{"compound": "Ba2As2O5", "space_group": "P21/c", "method": "PBE", "formation energy [eV/atom]": -2.08}
{"compound": "hafnium silicate (HfSiO4)", "space_group": "P-3m1, #164", "method": "PBE", "hole mass (harmonic mean over directions) [m_e]": 1.379}
{"compound": "ZnSnN2", "space_group": "R3m", "method": "TPSS", "calculated band gap [eV]": 0.00}
{"compound": "NaCl-type sodium iodide", "system": "(001) in-plane biaxial strain of +1.2%", "method": "LDA", "volume [Å³/atom]": 31.4, "measured": "unstrained NaI (Fm-3m): volume = 33.90 Å³/atom (diffraction)"}
{"compound": "ordered In0.5Ga0.5Se", "system": "two-dimensional structure, isotropic in-plane strain of +0.75%", "method": "r2SCAN", "remark": "doubtful", "ionization potential [eV]": 6.22}
{"compound": "ordered Cd0.5Zn0.5O", "space_group": "P-4m2, #115", "method": "LDA", "remark": "without LO-TO splitting", "highest zone-center phonon [cm-1]": 518}
{"compound": "copper indium telluride (CuInTe2)", "space_group": "C2/m, #12", "system": "under biaxial strain of +1% in the (100) plane, other dimensions fixed", "method": "PBE", "mean distance to the nearest neighbour [Å]": 2.852, "shortest distance from In to its first shell of neighbours [Å]": 3.083, "longest distance from In to its first shell of neighbours [Å]": 3.123}
{"compound": "rubidium bromide (RbBr)", "space_group": "Fm-3m, #225", "system": "in the RbI lattice", "method": "PBE", "remark": "without LO-TO splitting", "highest zone-center phonon [cm-1]": 38, "measured": "unstrained RbBr (NaCl type, Fm-3m): zone-centre TO phonon = 2.64 THz, or 88.1 cm⁻¹ (infrared absorption)"}
{"compound": "InAl2P2As", "space_group": "I-4m2, #119", "method": "HSE06@PBE", "calculated band gap [eV]": 2.17}
{"compound": "AgHg2InSe4", "space_group": "Cm, #8", "method": "PBE", "calculated band gap [eV]": 0.00}
{"compound": "diruthenium phosphide (Ru2P)", "space_group": "Fm-3m, #225", "method": "PBE", "density of states within about 0.2 eV of the Fermi level [states/eV per atom]": 1.288, "mean Fermi velocity [10⁵ m/s]": 4.762}
{"compound": "PtNiTe2", "space_group": "R3m, #160", "method": "PBE+D3(BJ)", "formation energy [eV/atom]": -0.24}
{"compound": "hexagonal diamond silicon", "system": "(10-10) in-plane biaxial strain of -0.5%", "method": "HSE06@PBE", "calculated band gap [eV]": 0.92, "measured": "unstrained Si (4-layer polytype, P63/mmc): band gap = 1.2 eV (optical transmission)"}
{"compound": "copper pyrophosphate (Cu2P2O7)", "space_group": "C2, #5", "system": "in the Cu2V2O7 lattice", "method": "PBE", "mean distance to the nearest neighbour [Å]": 1.624, "mean distance from the P site to its 4 nearest neighbours [Å]": 1.568}
{"compound": "Ga3P2As", "space_group": "Imm2, #44", "method": "r2SCAN", "calculated smallest direct gap [eV]": 1.792}
{"compound": "Pb2HfTiO6", "space_group": "Pmm2", "method": "LAK", "remark": "doubtful", "electron effective mass [m_e]": 1.31}
{"compound": "GaAlAsSb", "space_group": "P3m1, #156", "method": "PET-MAD-S 1.6 (machine-learned potential)", "formation energy [eV/atom]": -0.36}
{"compound": "CdMnSe2", "space_group": "Cm, #8", "system": "(010) in-plane biaxial strain of +1.6%", "method": "PET-OMat-S (machine-learned potential)", "volume [Å³/atom]": 28.2}
{"compound": "WSSe", "space_group": "R3m, #160", "system": "at 3 GPa", "method": "PBE+D3(BJ)", "volume [Å³/atom]": 17.7}
{"compound": "W4CoAl7", "space_group": "Imm2", "method": "MACE-MPA-0 (machine-learned potential)", "shear modulus (Hill average) [GPa]": 47.88, "Young's modulus (Hill average) [GPa]": 130.0}
{"compound": "Ti2CS2", "space_group": "I4/mmm", "method": "r2SCAN+D3(BJ)", "remark": "doubtful", "density of states within about 0.2 eV of the Fermi level [states/eV per atom]": 0.150}
{"compound": "TiWO5", "space_group": "Pmn2_1, #31", "method": "rSCAN", "remark": "doubtful: it includes the strain energy of another functional's geometry", "formation energy [eV/atom]": -2.68}
{"compound": "LaFeSi", "space_group": "P4/nmm, #129", "system": "at 5 GPa", "method": "PET-MAD-S 1.6 (machine-learned potential)", "volume [Å³/atom]": 18.1}
{"compound": "Fe5Co3", "space_group": "C2/m, #12", "system": "(001) in-plane biaxial strain of +2.4%", "method": "PBEsol", "density of states within about 0.2 eV of the Fermi level [states/eV per atom]": 0.705, "spin polarisation near the Fermi level [%]": -46.43, "largest spin moment on one atom [μB]": 2.567, "mean in-plane stress, positive in tension [GPa]": 8.780}